{"formula": "Fe2O6Te", "sg": "P21", "xc": "r²SCAN+rVV10", "atomic volume [Å^3/atom]": 10.6, "observed": "Fe2O6Te (P42/mnm): volume = 10.71 Å³/atom (diffraction)"}
{"formula": "CLiN", "sg": "P4/nmm", "xc": "rev-vdW-DF2", "atomic volume [Å^3/atom]": 13.0, "observed": "CLiN (Pnma): volume = 17.69 Å³/atom (diffraction)"}
{"formula": "CuVSe2", "sg": "I-42d", "xc": "r²SCAN+rVV10", "largest local moment [Bohr magnetons]": 1.88, "magnetisation μ0M [T]": 0.27, "energy of the lowest non-ferromagnetic order relative to the ferromagnetic state [meV per magnetic atom]": 38}
{"formula": "Al2KLaSi2", "sg": "P-3m1", "xc": "r2SCAN", "magnetization M [μB per atom]": 0.00}
{"formula": "CaF8Sc2", "sg": "C222", "xc": "HSE06", "calculated VBM–CBM gap [eV]": 8.86}
{"formula": "As2BaFe2Hg", "sg": "P4mm", "xc": "the learned potential PET-OMATPES, at its own relaxed structure and not DFT's", "V0 (MLIP-relaxed structure) [Å^3/atom]": 22.19, "E_f (MLIP energies, MLIP-relaxed geometries) [eV/atom]": -0.414, "energy relative to competing phases from a machine-learning potential at its own optimized geometries [meV/atom]": 89}
{"formula": "Ac2AlMoO6", "sg": "Fm-3m", "xc": "r2SCAN", "largest local moment [Bohr magnetons]": 1.54, "magnetisation μ0M [T]": 0.00, "energy of the lowest non-ferromagnetic order relative to the ferromagnetic state [meV per magnetic atom]": -46.9}
{"formula": "CuFNaO4S", "sg": "C2/c", "xc": "r2SCAN", "binding energy averaged over all Na atoms in the crystal [eV/atom]": 4.91, "ΔV/V0 on Na insertion (V0 = volume of the Na-free host) [%]": 15.9, "average voltage for full Na extraction [V]": 4.91, "decomposition energy after full sodium extraction (negative if stable) [meV/atom]": 59, "energy above hull (E_hull) of the Na-free host framework [meV/atom]": 59}